Computed values

- CaB2C6 [Fmm2]: DFT (LDA) calculated bandgap energy 0.0 eV
- NaSbS2 [Pna21, orthorhombic]: HSE06+D3 calculated bandgap energy 1.5 eV [expt.: NaSbS2 (monoclinic, C2/c): band gap = 1.73 eV (powder, 300 K, UV-Vis diffuse reflectance)]